Calculated properties

We ran r2SCAN on the (112) facet of Mn2LaGe2 (I4/mmm) and found that its work function is 3.96 eV.
We ran r2SCAN on the (102) facet of stannite HgCu2GeTe4 and found that its surface energy is 0.34 J/m².
When Sr4As2O (I4/mmm) is calculated with r2SCAN, the energy of formation is -1.85 eV per atom.
When SnAlCuSe4 (I-4) is calculated with HSE06, the calculated least direct gap is 1.63 eV and the calculated band gap with spin-orbit coupling is 1.56 eV. In the lab, SnAlCuSe4 (tetragonal) shows a band gap of 1.9 eV.
We ran r2SCAN on full-Heusler SnHfNi2 and found that its volume is 15.1 Å³ per atom. When it is measured, the volume is 15.19 Å³/atom (diffraction).
We ran r2SCAN+rVV10, against HSE06's band edges on H_i in Pt3Zr3Sb4 (I-43d) and found that its defect's deepest level, from the nearer band edge is 0.07 eV, its defect's donor level, below the conduction-band bottom is 0.07 eV, its defect's acceptor level, above the valence-band top is 1.03 eV and its formation energy of interstitial H⁺ at the valence-band top is 0.91 eV.
When the (201) facet of In4Se3S2 (C2/m) is calculated with r2SCAN+rVV10, the surface energy is 0.37 J/m².
When the (001) facet of In5RhMg2 (Cmcm) is calculated with r2SCAN, the adsorption energy of whole H2O in r2SCAN is -0.26 eV.
We ran r2SCAN on an isolated Sb solute atom in TiZr2N (Immm) and found that its heat of solution of Sb is 1.20 eV, its heat of solution of Sb at saturation is 3.50 eV and its change of volume by one atom of Sb is 0.8 Å³.
When rhombohedral Bi (spin-restricted) is calculated with r2SCAN+rVV10, the volume is 35.5 Å³ per atom. Experiment gives Bi (R-3m) a volume of 35.38 Å³/atom (diffraction).
We ran r2SCAN+rVV10 on the (001) surface of ErMn2Ge2 (I4/mmm) and found that its work function is 3.36 eV.
We ran r2SCAN on the (110) facet of Ga2AsS (P4/mmm) and found that its surface energy is 0.31 J/m².
We ran r2SCAN on Sc8Ni2Ru (C2/m) and found that its energy of formation is -0.33 eV per atom.
We ran r2SCAN on GdDyC4 (Cmmm) and found that its bulk modulus is 119 GPa.
We ran the study of doping limits (r2SCAN+rVV10, against HSE06's band edges) on AlInCu2S4 (I-4) and found that its n-type doping limit below the conduction-band bottom is 0.51 eV, its p-type doping limit above the valence-band top is -0.11 eV and its higher doping limit is 0.51 eV.
When Lu2BaTe4 (Pnma) is calculated with HSE06, the calculated least direct gap is 1.33 eV and the calculated band gap with spin-orbit coupling is 1.07 eV.
We ran r2SCANh on α-Zn2V2O7 (C2/c) and found that its volume is 13.1 Å³ per atom. Experimentally, Zn2V2O7 (C2/m) has a volume of 12.71 Å³/atom (diffraction).
When ScY2S3 (P-3m1) is calculated with PBEsol, the density is 4.59 g/cm³, the energy above competing phases is 17 meV/atom and the states at Fermi level is 0.46 per eV per atom.
We ran HSE06 on Fe2Mn4Li3O12 (P-1) and found that its calculated band gap is 1.93 eV.
When La3Ni2Cu3 (Cmcm) is calculated with r2SCAN, the energy of formation is -0.22 eV per atom.
We ran RPBE on ScRh3Ga2 (Cmmm) (remark: +1.33 eV on another face) and found that its adsorption energy of O less that of CO by RPBE is 1.983 eV.
When Bi2TeS2 (R3m) is calculated with HSE06+D3, the calculated band gap is 0.90 eV.
We ran r2SCAN on Th4GeAs3 (Pm-3m) and found that its density is 9.27 g/cm³, its energy above competing phases is -3 meV/atom, its cohesive energy is 5.98 eV/atom and its states at Fermi level is 0.51 per eV per atom.
When InKO (C2/m) is calculated with optB86b-vdW, the volume is 22.5 Å³ per atom.
We ran r2SCAN+rVV10 on Ga3IrY2 (Cm) and found that its energy of formation is -0.83 eV per atom.
We ran r2SCAN on neutral V_Pd in B2 BePd (Pm-3m) and found that its change of the net moment by a vacancy is 0.00 μB.
We ran the free ion's multiplets on TmNaTe2 (R-3m) and found that its free f ion's effective moment at 300 K is 7.6 μB.
We ran a hydrogen-like model (on r2SCAN's band mass) on H_i in stannite SnHgCu2Te4 (remark: a hydrogen-like estimate) and found that its defect's donor level, below the conduction-band bottom is 0.01 eV and its defect's deepest level, from the nearer band edge is 0.01 eV.
When Bi5SnPt3 (P31m) is calculated with PBEsol, the energy of formation is -0.26 eV per atom.
When GaMnRh2 (Fm-3m) is calculated with r2SCAN, from the Fermi surface, the mean plasma frequency is 3.60 eV.
When Ir7Fe5 (Cmmm) is calculated with r2SCAN, the shear modulus is 135 GPa and the Young's modulus is 345 GPa.
We ran a fit to the RPA's screening (on r2SCAN's bands) on cubic ZrSrO3 and found that its inverse range of the screening is 1.41 Å⁻¹.